| Crystal | Symmetry | Case | Theory | Remark | Result | lab value |
|---|---|---|---|---|---|---|
| Pt2S2SeTe | P3m1, No. 156 | substitutional Ga impurity at the Pt site (next to 3 S and 3 Te), 12.5% Ga doping | LDA | doubtful: the average over energy may be far from the value at the Fermi level itself, and can even change the other way | density of states within about 0.4 eV of the Fermi energy 0.282 states/eV per atom | - |
| TiS3 | - | neutral Ti vacancy in a sheet, 32-site supercell | r²SCAN | doubtful | work function 5.32 eV | - |
| ScIn2Al3N6 | P31m, No. 157 | - | optB88-vdW | - | alloy formation enthalpy from the P3m1 parent compounds InAlN2 and ScAlN2 -2.388 meV/atom | - |
| Sn2SiGe3 | P3m1 | - | GGA-PBEsol | - | shear modulus (VRH average) 35.40 GPa; polycrystalline Young's modulus (Hill) 88.52 GPa; elastic modulus C11 108.9 GPa; elastic modulus C12 36.70 GPa; elastic modulus C13 29.60 GPa; elastic modulus C33 122.0 GPa | - |
| Cs2PbSnBr6 | P4/mmm, No. 123 | - | GGA-PBEsol | - | V/N 39.5 A^3/atom | - |
| ferroelectric LiTaO3 | R3c | (11-20) surface, 7.7 Å film | GGA-PBE | - | E_vac − E_CBM 4.00 eV | - |
| Al4AsP3 | P-43m | - | revPBE+D3(BJ) | - | direction-averaged hole mass mh (harmonic mean) 0.334 mₑ; shear modulus (VRH average) 45.47 GPa; polycrystalline Young's modulus (Hill) 116.4 GPa; highest Gamma-point phonon wavenumber of the calculated cell 443.2 1/cm; alloy formation enthalpy from the F-43m parent compounds AlP and AlAs 5.165 meV/atom; ν_VRH 0.280 | - |
| WSi2 | - | film with its surfaces parallel to the (110) planes, ca. 11 Å thick, outermost tungsten exchanged for molybdenum | GGA-PBEsol | - | work function 4.30 eV | - |
| HfTiNbN3 | I4mm | (110) surface, 8.7 Å film | MACE-MPA-0 (machine-learned potential) | - | surface energy γ 1.20 J/m² | - |
| Sb2Se3 | Pnma | sheet, 1 layer | HSE06@PBE | - | IP 5.45 eV | Sb2Se3 (orthorhombic, Pbnm setting, Pnma): ionisation energy 5.13 eV ((100) face, XPS valence band edge and secondary electron cut-off) |
| Sr2H2ClBr | P4mm, No. 99 | neutral H vacancy, 24-site supercell | PBEsol+D3(BJ) | - | total spin moment per cell 0.999 Bohr magnetons; maximum spin magnetic moment on a single atom 0.054 Bohr magnetons | - |
| CsCrS2 | R-3m, No. 166 | substitutional Br impurity at the S site, substituted fraction x = 1/14 | vdW-DF-cx | - | total spin moment per cell 22 Bohr magnetons; maximum spin magnetic moment on a single atom 3.356 Bohr magnetons | - |
| HfZrTiSe6 | P3m1, No. 156 | substitutional Sc impurity at the Hf site, substituted fraction x = 1/4 | PBE+D3(BJ) | doubtful: the average over energy may be far from the value at the Fermi level itself, and can even change the other way | density of states within about 0.4 eV of the Fermi energy 0.245 states/eV per atom | - |
| ZrAg | R-3m, No. 166 | substitutional Hf impurity at the Zr site, substituted fraction x = 1/16 | r²SCAN | - | energy of substitution 0.15 eV | - |
| HfTiO4 | P-421m | (100) surface, 9.3 Å film | LDA | - | E_vac − E_CBM 4.84 eV | - |
| CsKBr2 | R-3m | - | PET-OMat-S (machine-learned potential) | - | V/N 43.9 A^3/atom | - |
| ZnSnI2Br4 | - | two-dimensional (2D) nanosheet | HSE06@PBE | - | computed VBM–CBM gap 2.52 eV | - |
| wurtzite AlP(10-10) surface | - | slab thickness = 13.4 Å | LDA | - | computed VBM–CBM gap 1.66 eV | bulk AlP (F-43m): band gap 2.45 eV (300 K, indirect) |
| CoCrS2Br2 | Pmm2, No. 25 | two-dimensional (2D) nanosheet, 1-layer | rev-vdW-DF2 | - | magnetic moment per atom 0.50 μB/atom | - |
| SnGeSSe | Pm, No. 6 | two-dimensional (2D) nanosheet, thickness of 2 layers | LDA | - | cleavage energy 0.46 J/m² | - |
| γ-AlH3(010) surface | - | slab thickness = 3.7 Å | r²SCAN | doubtful: it includes the strain energy of another functional's geometry | surface energy γ 0.54 J/m² | - |
| NbWS2Se2 | Pm | sheet, 1 layer | PBE+D3(BJ) | - | work function 5.51 eV | - |
| PtSSe | P2_1/m, No. 11 | - | r²SCAN | doubtful: it includes the strain energy of another functional's geometry | formation energy from the elements -0.44 eV/atom | - |
| Ti2CO | R-3m, No. 166 | - | GGA-PBEsol | - | V/N 9.8 A^3/atom | - |
| As4S3Se3 | Cm, No. 8 | - | GLLB-SC | - | me* 0.27 mₑ | - |
| AuGa2 | - | film with its surfaces parallel to the (111) planes, ca. 14 Å thick, outermost gallium exchanged for antimony | PW91 | - | work function 4.32 eV | - |
| SnBi2Sb2Te7 | P-3m1, No. 164 | substitutional Si impurity at the Sb site, 16.7% Si doping | PBE+D3(BJ) | doubtful | total spin moment per cell 0.392 Bohr magnetons; maximum spin magnetic moment on a single atom 0.023 Bohr magnetons | - |
| InAlO3 | Cm, No. 8 | - | GGA-PBE | - | me* 0.26 mₑ | - |
| PdNiBi2 | P-3m1, No. 164 | - | PET-OMat-S (machine-learned potential) | - | softest optical mode frequency at q = 0 (negative if unstable) 86.43 1/cm | - |
| Si3CGe2 | P3m1 | neutral Si vacancy (next to 4 Ge), 24-atom cell, from the pure elements | LDA | doubtful: it includes the strain energy of another functional's geometry | defect formation energy 1.31 eV | - |
| Si3Ge2Sn | Imm2 | neutral H interstitial, 30-atom cell, from the pure elements | GGA-PBEsol | - | defect formation energy 1.30 eV | - |
| cubic AlN | F-43m, No. 216 | substitutional O impurity at the N site, substituted fraction x = 1/27 | GGA-PBEsol | - | unit-cell parameter a 4.376 Å; average bond length at the dopant site (4 nearest neighbors) 1.962 Å; ΔV_atom/V_atom -0.113 % | - |